crystal & space group & case & theory & result & measured \\
\hline
Li2Bi2Se3S & Imm2 & (100) surface, 8.4 Å film & RPBE & electron affinity χ 3.95 eV & - \\
rhombohedral ordered In$_{0.8}$Ga$_{0.2}$Sb & R3m & Sb$_{\mathrm{i}}^{0}$, supercell size: 30 atoms & GGA-PBEsol & maximum host-atom displacement Δr$_{max}$ 1.556 Å & - \\
monoclinic O4 Sc1 Ta1 & P2$_{1}$ & - & GGA-PBEsol & calculated band gap E$_{g}$ 3.12 eV & - \\
ZrTaIr2Si2 & Pmn21 & (100) surface, 3.9 Å film & MACE-MPA-0 (machine-learned potential) & surface energy γ 2.26 J/m² & - \\
ZrHfSe4 & I-4m2 & (100) surface, 10.5 Å film & GGA-PBEsol & IP 5.78 eV & - \\
monoclinic Hf2 S8 Sn1 Ti1 & Cm & two-dimensional structure, 1 layer thick & LDA & electron affinity χ 5.88 eV & - \\
orthorhombic Mo1 Pt2 & Immm & - & GGA-PBEsol & atomic volume 14.9 Å^3/atom & volume 15.06 Å³/atom (diffraction) \\
CdHgTeSe & R3m & - & Stillinger-Weber (force field) & atomic volume 30.9 Å^3/atom & - \\
orthorhombic Mo1 Nb1 Se8 W2 & Pmm2 & - & GFN1-xTB (tight binding) & atomic volume 18.7 Å^3/atom & - \\
Ni1 Si1 & - & (001) surface slab, ≈8-Å-thick layer & GGA-PBE & work function 4.51 eV & - \\
Y3C2I & P-3m1 & neutral C vacancy, 24-atom cell & PBE0 & calculated maximum gap around the Fermi energy 0.573 eV; calculated occupied-unoccupied gap 0.000 eV & - \\
hexagonal As2 Hf3 S3 & P$\bar{6}$2m & - & GGA-PBE & density of states within about 0.2 eV of the Fermi energy 0.153 states/eV per atom & - \\
orthorhombic Cu1 K1 S2 (100) & Cmcm & 13.5 Å thin film & PET-MAD-S 1.6 (machine-learned potential) & surface energy γ 0.23 J/m² & - \\
zinc-blende ZnS & F$\bar{4}$3m & - & PET-MAD-S 1.6 (machine-learned potential) & atomic volume 19.6 Å^3/atom & volume 19.09 Å³/atom (diffraction) \\
SiO2 & - & (001) film, about 9 Å thick & GGA-PBE & a 7.176 Å; length of lattice vector b 7.176 Å; average nearest-neighbour interatomic distance 1.607 Å; thickness between the outermost atoms 8.114 Å & - \\
A15 Mo$_{3}$Pt & - & - & PET-OMat-S (machine-learned potential) & Hill-averaged shear modulus G$_{H}$ 75.74 GPa; Hill-averaged Young's modulus 206.2 GPa; single-crystal elastic constant C11 398.3 GPa; single-crystal elastic constant C12 171.6 GPa; single-crystal elastic constant C44 57.53 GPa; Voigt-Reuss-Hill Poisson ratio ν$_{VRH}$ 0.361 & - \\
tetragonal Al1 Co1 Fe1 Ga1 & P4mm & Si$_{\mathrm{Ga}}$, 1-in-8 replacement & GGA-PBE & density of states within about 0.4 eV of the Fermi energy 0.714 states/eV per atom; spin polarization P close to the Fermi level -27.69 %; maximum local spin moment 0.483 Bohr magnetons & - \\
Hf2 S6 Zr1 & - & V$_{\mathrm{Zr}}^{0}$ in a sheet, vs. pure elements, 36 atoms/cell & GGA-PBEsol & formation energy E$_{f}$ 7.32 eV & - \\
Fe2Co4Ni & C2/m & (100) surface, 9.9 Å film & GGA-PBEsol & surface energy γ 2.97 J/m² & - \\
trigonal ordered Sc$_{0.5}$Al$_{0.5}$N (11$\bar{2}$0) & P3m1 & 5.0 Å thin film & revPBE & calculated band gap E$_{g}$ 1.87 eV & - \\
tetragonal Cu1 F1 P1 Sn1 & P4/mmm & V$_{\mathrm{P}}^{0}$, supercell size: 32 atoms & r²SCAN & density of states within about 0.4 eV of the Fermi energy 0.156 states/eV per atom & - \\
FeOF & Pmn21 & neutral F vacancy, 24-atom cell & r²SCAN & net magnetic moment of the simulation cell (spin only) 1 Bohr magnetons; maximum local spin moment 3.946 Bohr magnetons & - \\
PbCdSSe & R3m & - & GGA-PBEsol & a 4.077 Å; length of lattice vector c 19.93 Å & - \\
cubic Mg1 O1 (110) & Fm$\bar{3}$m & 10.5 Å thin film & GGA-PBEsol & IP 4.74 eV & Mg1 O1 (Fm-3m): ionisation energy 6.7 eV (MIES) \\